| compound | symmetry | system | method | remark | result | observed |
|---|---|---|---|---|---|---|
| cubic Pb1 Pd2 Sn3 | Pn3̄m | - | SCAN+rVV10 | doubtful: it includes the strain energy of another functional's geometry | energy of formation -0.32 eV per atom | - |
| monoclinic Pb1 Se1 Te1 Zn1 | Cc | - | DFT-PBEsol | - | mean distance from the Pb site to its 4 nearest neighbours 3.062 Å | - |
| orthorhombic Ag1 Hf1 S4 Sc1 | Imma | -3% uniaxial strain along [010] | DFT-HSE06 | - | calculated band gap 1.69 eV | - |
| hexagonal Ge2 Nb3 Si1 Ti3 | P6̄2m | - | DFT-r2SCAN | - | energy of formation -0.66 eV per atom | - |
| tetragonal lanthanum vanadate (LaVO₄) | I4₁/a | - | DFT-HSE06 | - | calculated band gap 4.77 eV | LaVO4 (monoclinic monazite, P21/c): band gap = 3.5 eV (powder) |
| tetragonal Ge2 Mg1 Pd1 Pt1 | I4̄m2 | - | MACE-MPA-0 (machine-learned potential) | - | volume 18.4 Å³ per atom | - |
| Cu2ZnSiS4 | Pmn21 | +4.5% uniaxial strain along [010], other dimensions held | MACE-MPA-0 (machine-learned potential) | - | energy relative to the unstrained cell 12.55 meV/atom; uniaxial stress, positive in tension 4.632 GPa | - |
| tetragonal Br1 H4 In1 Na2 O4 | P4/nmm | on the lattice of Na2H4InO4Cl | DD-RSH-CAM | - | calculated smallest direct gap 6.978 eV | - |
| ZrAgZn | P-62m | +2.4% shear strain between [0001] and [1-100] | DFT-PBEsol | - | density of states within about 0.2 eV of the Fermi level 0.808 states/eV per atom; energy relative to the unstrained cell 1.344 meV/atom; shear stress 1.082 GPa | - |
| monoclinic Fe1 Pt5 | C2/m | - | DFT-r2SCAN | - | density of states within about 0.2 eV of the Fermi level 0.794 states/eV per atom; spin polarisation near the Fermi level -14.42 %; largest spin moment on one atom 3.413 μB | - |
| tetragonal Nb1 Pt1 Ta1 | P4/nmm | - | DFT-PBEsol | - | elastic constant C33 355.3 GPa; elastic constant C44 67.51 GPa; Poisson's ratio (Hill average) 0.351; longitudinal speed of sound in a polycrystal 4.607 km/s; transverse speed of sound in a polycrystal 2.206 km/s; elastic Debye temperature 288.4 K | - |
| SrY4S5 | R-3m | - | DFT-r2SCAN | - | density 4.528 g/cm³; mean distance to the nearest neighbour 2.785 Å; lattice constant a 3.969 Å; lattice constant c 48.66 Å; mean distance from the S site to its 6 nearest neighbours 2.809 Å | - |
| cubic tetracobalt nitride (Co₄N) | Pm3̄m | at 16 GPa | DFT-r2SCAN | - | refractive index at 589 nm 2.488; refractive index at 193 nm 1.461 | - |
| rhombohedral chromium diboride (CrB₂) | R3̄m | - | OFR2 | - | calculated band gap 0.00 eV | CrB2 (P6/mmm): band gap = 0 eV (a metal, no gap) |
| Fe2PtAlC | P4/mmm | - | DFT-r2SCAN | doubtful | volume 12.1 Å³ per atom | - |
| cubic Ba1 Ni1 O6 Sr1 V1 | F4̄3m | - | TM | - | density of states within about 0.2 eV of the Fermi level 0.143 states/eV per atom; spin polarisation near the Fermi level 97.75 %; largest spin moment on one atom 0.969 μB | - |
| tetragonal carbon ditelluride (CTe₂) | P4₂/mnm | - | r2SCAN+D3(BJ) | doubtful: two programs disagree under rVV10 | mean electron mass 0.65 electron masses | - |
| NbW2MoS8 | P3m1 | -1.2% uniaxial strain along [1-100] | N12 | - | density of states within about 0.4 eV of the Fermi level 0.202 states/eV per atom | - |
| rhombohedral Al1 B2 Ga2 N5 | R3m | - | LAK | - | volume 9.2 Å³ per atom | - |
| ScIrRuB2 | I-4m2 | - | DFT-PBEsol | - | calculated band gap 0.00 eV | - |
| orthorhombic C₂₆H₁₈N₄Ni | Cmc2₁ | at 6 GPa | DD-RSH-CAM | - | calculated band gap 2.29 eV | - |
| CuAl3P2Te2 | P-4m2 | - | MS2 | - | calculated smallest direct gap 0.818 eV | - |
| tetragonal Ag1 Cd1 Y10 | I4/mmm | - | DFT (LDA) | - | calculated band gap 0.00 eV | - |
| K2MgI4 | Cmmm | - | PET-OMAD-S+D3(BJ) (machine-learned potential) | - | lowest optical phonon at the zone centre (negative if imaginary) 40.67 cm⁻¹ | - |
| orthorhombic Al4 Ge1 S10 Zr1 | Amm2 | +0.5% biaxial strain in the (100) plane | DFT-r2SCAN | doubtful | mean electron mass 0.90 electron masses | - |
| fergusonite LuNbO4 | C2/c | -1% uniaxial strain along [010] | r2SCAN+SOC | - | volume 11.8 Å³ per atom | - |
| cubic Co1 La1 Zn3 | Pm3̄m | at 15 GPa | SCAN | doubtful | net moment 0.15 μB per atom | - |
| C2HgN2Se2 | C2/m | on the lattice of C2HgN2S2 | r2SCAN+D3(BJ) | doubtful | mean electron mass 0.79 electron masses | - |
| tetragonal Al4 Ga1 Pt1 | P4/mmm | - | r2SCAN+SOC | - | energy of formation -0.54 eV per atom | - |
| monoclinic Ag2 Br4 Ca1 | C2/m | - | GFN1-xTB (tight binding) | - | volume 29.1 Å³ per atom | - |
| rhombohedral As1 H1 Sr1 Zn1 | R3̄m | on the lattice of CaZnAsH | DFT-PBEsol | - | hole mass (harmonic mean over directions) 0.255 m_e | - |
| tetragonal Nb1 O8 Rb3 | I4̄2m | - | DFT-PBEsol | - | bulk modulus 32 GPa | - |